formula; symmetry; case; theory; remark; result; experiment
CsScH2P2O8; P21/c; +4.5% uniaxial strain along [100], other dimensions held; HSE06 hybrid DFT; -; electron effective mass m* 1.10 m₀; -
tetragonal SbGaO₂Se; P4mm, No. 99; (001) in-plane biaxial strain of +1.5%; MS2; doubtful: the pseudopotential, basis or grid may have caused an error; theoretical lowest direct bandgap 1.566 eV; -
trigonal Ge₃S₂Te₄; P3m1, No. 156; at 1 gigapascals; rev-vdW-DF2; -; density of electronic states g(E) within roughly 0.2 eV on either side of the Fermi level 0.682 states/eV per atom; -
rhombohedral NiIr₃; R3̄m, No. 166; -; r2SCAN meta-GGA; -; magnetic moment per atom 0.16 μB/atom; -
Ti5Rh; C2/m; -; GGA-PBEsol; -; density of electronic states g(E) within roughly 0.2 eV on either side of the Fermi level 1.425 states/eV per atom; -
orthorhombic C₂Cl₆Br₅SeTa; Cmc2₁, No. 36; -; r2SCAN+D3(BJ); doubtful; electron effective mass m* 2.26 m₀; -
IrAlO4; I41md; -2% uniaxial strain along [110]; r2SCAN meta-GGA; -; theoretical bandgap 0.00 eV; -
In2AuSb; Amm2; -; HSE12s; -; "density of electronic states g(E) within roughly 0.2 eV on either side of the Fermi level 0.297 states/eV per atom; average Fermi velocity 9.753 10⁵ m/s"; -
orthorhombic GaCuZn₂Se₄; Pmm2, No. 25; -; r2SCAN-L; doubtful: it includes the strain energy of another functional's geometry; total-energy difference E − E(ordered I4̄2m) 36.68 meV per atom; -
tetragonal In₂Rh₄HfSi; P4/mmm, No. 123; (001) plane strained biaxially by +2%, remaining dimensions unchanged; rVV10; -; density of electronic states g(E) within roughly 0.2 eV on either side of the Fermi level 0.562 states/eV per atom; -
cubic Al₂Ni; Fm3̄m, No. 225; with the lattice vectors of PdAl₂; r2SCAN meta-GGA; -; Debye temperature from elastic constants 445.9 K; -
Heusler Co2MnGa; Fm-3m; +2.4% biaxial strain in the (001) plane; GGA-PBEsol; -; mean atomic volume 11.4 Å3/atom; -
orthorhombic Zn₃HgS₄; Amm2, No. 38; Imm2 configuration; DFT-LDA; doubtful: it includes the strain energy of another functional's geometry; total-energy difference E − E(ordered P4̄3m) 9.152 meV per atom; -
RhCo6; C2/m; +1.5% biaxial strain in the (001) plane; r2SCAN meta-GGA; -; "maximum first-shell bond length around cobalt 2.595 Å; strain component in the direction normal to (001) -0.901 %"; -
cubic Ni₁₅Mn; Pm3̄m, No. 221; with the lattice vectors of MnFe₁₅; r2SCAN meta-GGA; doubtful: a control may not isolate what it is meant to, or may not be quite as described; magnetic moment per atom 0.85 μB/atom; -
orthorhombic Cu₃Au₄Ru; Pmmm, No. 47; -; GGA-PBEsol; without LO-TO splitting; maximum zone-center phonon frequency (no LO-TO splitting) 218 cm-1; -
ScCo2Al5; I4/mmm; -; N12; -; mean atomic volume 14.4 Å3/atom; -
Sr2Ni4CuSb3; P-4m2; -; SevenNet-l3i5 (machine-learned potential); without LO-TO splitting; maximum zone-center phonon frequency (no LO-TO splitting) 183 cm-1; -
cubic InWBa₂O₆; Fm3̄m, No. 225; -; GGA-PBEsol; -; "density of electronic states g(E) within roughly 0.2 eV on either side of the Fermi level 0.760 states/eV per atom; G_VRH 75.42 GPa; VRH Young's modulus 195.5 GPa; second-order elastic constant C11 275.2 GPa; second-order elastic constant C12 102.4 GPa; second-order elastic constant C44 68.86 GPa"; -
rhombohedral COS; R3m, No. 160; at 6 gigapascals; HSE06+BSE; -; "exciton binding energy (lowest direct state) 2.221 eV; lowest bright exciton energy 3.401 eV; real part of the complex refractive index at 589 nm with excitonic effects 2.057"; COS (R3m): refractive index 1.574 (film, at 670 nm, 50 K, two-angle laser interferometry)
orthorhombic WNb₄B₆; Cmmm, No. 65; -; r2SCAN meta-GGA; -; density of electronic states g(E) within roughly 0.4 eV on either side of the Fermi level 0.305 states/eV per atom; -
tetragonal LiAgBa₂Te₂F₂; P4̄m2, No. 115; +4.5% [001]/[100] shear strain; GW (G₀W₀@HSE06); -; "strong-absorption onset (α = 10 μm⁻¹) 4.135 eV; R at 589 nm 15.34 %; RI at 589 nm 2.288; extinction coefficient at 589 nm 0.000; RI at 193 nm 2.048; extinction coefficient at 193 nm 2.117"; -
monoclinic BiSe₂; C2/m, No. 12; -3.6% uniaxial deformation along [010]; HSE06+D3; -; theoretical bandgap 1.22 eV; -
FeNi9Zn2; P4/mmm; at 5 GPa; r2SCAN meta-GGA; -; "a 3.501 Å; lattice constant c 10.48 Å; D_calc 9.241 g/cm^3; nearest-neighbor distance averaged over all atoms 2.462 Å; shortest Zn–neighbor distance in the first coordination shell 2.475 Å; maximum first-shell bond length around zinc 2.496 Å"; -
triclinic Cu₄P₃S₄; P1̄, No. 2; (001) in-plane biaxial strain of -0.8%; r2SCAN meta-GGA; -; "a 6.286 Å; lattice parameter b 6.802 Å; lattice constant c 10.26 Å; D_calc 3.972 g/cm^3; nearest-neighbor distance averaged over all atoms 2.144 Å; shortest Cu–neighbor distance in the first coordination shell 2.190 Å"; -
orthorhombic Co₂TiZr₂Si₃; Cmc2₁, No. 36; (001) in-plane biaxial strain of +2%; PET-MAD-S 1.6 (machine-learned potential); -; mean atomic volume 15.3 Å3/atom; -
rhombohedral Tl₃AsSe₃; R3m, No. 160; +0.75% uniaxial deformation along [11̄00]; TPSS; -; theoretical lowest direct bandgap 0.606 eV; unstrained Tl3AsSe3 (R3m): band gap 1.3 eV
cubic Si; Pm3̄m, No. 221; -; r2SCAN meta-GGA; -; mean atomic volume 16.2 Å3/atom; Si (Fd-3m): volume 20.02 Å³/atom (298 K, diffraction)
monoclinic WMo₃Se₈; Pm, No. 6; -; rev-vdW-DF2; -; mean atomic volume 20.6 Å3/atom; -
tetragonal MnK₂Cl₄Br₂; I4/mmm, No. 139; +2.4% uniaxial deformation along [001]; GGA-PBEsol; -; electron effective mass m* 0.69 m₀; -
rhombohedral In₄NaI₅; R3̄m, No. 166; -; GGA-PBEsol; -; "reciprocal of the direction-averaged inverse hole effective mass 0.303 m₀; G_VRH 7.02 GPa; VRH Young's modulus 18.61 GPa; second-order elastic constant C11 26.20 GPa; second-order elastic constant C12 10.34 GPa"; -
Pt2CoAl3; P4/mmm; -; SCAN+rVV10; -; formation energy -1.01 eV per atom; -